When AgCl (Fm-3m) is measured, the volume is 21.33 Å³/atom (diffraction). According to r²SCAN, rock-salt AgCl has a volume of 21 Å³/atom.
At the MACE-MPA-0+D3(BJ) (machine-learned potential) level, SnGeF8 (C2/m) (-1% uniaxial strain along [010]) shows a volume of 14 Å³/atom.
At the PET-OMAD-S+D3(BJ) (machine-learned potential) level, Rb2LuAgI6 (Fm-3m) shows a volume of 39 Å³/atom.
Experimentally, unstrained ZrO2 (Pca21) has a volume of 11.28 Å³/atom (diffraction). According to GGA-PBE, ferroelectric orthorhombic ZrO2 (biaxial ε∥ = -1.2%, (100) plane) has a volume of 11 Å³/atom.
Experimentally, Co (Fm-3m) has a volume of 11.17 Å³/atom (diffraction). At the GGA-PBEsol level, fcc Co shows a volume of 11 Å³/atom.
At the MACE-MPA-0 (machine-learned potential) level, LaLuO3 (C2/m) (ε_[010] = -0.75%, uniaxial) shows a volume of 15 Å³/atom.
At the DFT-LDA level, Pb3AsPO8 (R3m) shows a volume of 13 Å³/atom.
At the GGA-PBE level, Li2TaNbO6 (R3) (+0.75% biaxial strain in the (0001) plane) shows a volume of 12 Å³/atom.
Experimentally, unstrained BaPbO3 (Imma) has a volume of 15.44 Å³/atom (diffraction). According to PET-OMat-S+D3(BJ) (machine-learned potential), orthorhombic BaPbO3 (ε_[100] = -1.5%, uniaxial) has a volume of 16 Å³/atom.
At the r²SCAN level, TiSiC2 (P3m1) (biaxial ε∥ = +2%, (0001) plane) shows a volume of 12 Å³/atom.
In the lab, Au (Fm-3m) at ambient pressure shows a volume of 16.96 Å³/atom (diffraction). At the GGA-PBEsol level, Au (under an applied pressure of 2 GPa) shows a volume of 17 Å³/atom.
According to vdW-DF-C09, 3R-MoSSe (R3m) has a volume of 19 Å³/atom.
According to rev-vdW-DF2, SnSi3C2Ge2 (P3m1) has a volume of 16 Å³/atom.
According to SevenNet-l3i5 (machine-learned potential), K4PbP2 (R-3m) has a volume of 40 Å³/atom.
According to PET-OMAD-S (machine-learned potential), AgIn (C2/m) (remark: doubtful: it relaxed to a cell whose proportions differ from the given one's by over 8%) has a volume of 20 Å³/atom.
According to SevenNet-0 (machine-learned potential), PbMg2SeTe2 (Cm) has a volume of 35 Å³/atom.
Measurements on unstrained SiO2 (P3221) find a volume of 13.03 Å³/atom (diffraction). At the Vashishta (force field) level, α-quartz SiO2 (biaxial ε∥ = -2.4%, (0001) plane) shows a volume of 12 Å³/atom.
In experiments on unstrained TiPdGe (P-62m), the volume is 15.52 Å³/atom (293 K, diffraction). According to r²SCAN, TiPdGe (P-62m) (-1.5% biaxial strain in the (0001) plane) has a volume of 15 Å³/atom.
According to r²SCAN, Zr3WMo2N6 (P3m1) (under an applied pressure of 15 GPa) has a volume of 11 Å³/atom.
According to GGA-PBEsol, ordered CuS0.5Se0.5 (P3m1) (under an applied pressure of 15 GPa) has a volume of 16 Å³/atom.
At the GGA-PBE level, Sr2AlTaO6 (P4/mmm) (biaxial ε∥ = +1.5%, (001) plane) shows a volume of 13 Å³/atom.
According to PW91, Bi2ScAlO6 (P4/mmm) (at 4 GPa) has a volume of 12 Å³/atom.
According to GGA-PBEsol, ordered Zr0.4Ti0.6N (R-3m) (under an applied pressure of 6 GPa) has a volume of 10 Å³/atom.
According to r2SCAN+D3(BJ), GaAlAsSb (R3m) has a volume of 25 Å³/atom.
According to MACE-MPA-0 (machine-learned potential), ordered Ga0.5AlIn0.5O3 (Cm) has a volume of 11 Å³/atom.
According to GGA-PBE, Sc2InGaO6 (R3) (-0.75% uniaxial strain along [11-20]) has a volume of 12 Å³/atom.
At the GGA-PBEsol level, ordered InGa0.5Al0.5S3 (P-6m2) shows a volume of 21 Å³/atom.
According to GFN1-xTB (tight binding), ordered Ga0.75Al0.25N (P3m1) has a volume of 13 Å³/atom.
According to PBE+U, K6TiMn2F18 (P-3m1) has a volume of 18 Å³/atom.
Experimentally, PdZn (P4/mmm) has a volume of 14.06 Å³/atom (diffraction). At the vdW-DF-cx level, PdZn (R-3m) shows a volume of 14 Å³/atom.
According to PET-OMat-S (machine-learned potential), CoFe2O4 (Fd-3m) (at 20 GPa) has a volume of 9 Å³/atom.
At the DFT-LDA level, Sn2BiTaO6 (Pmm2) shows a volume of 16 Å³/atom.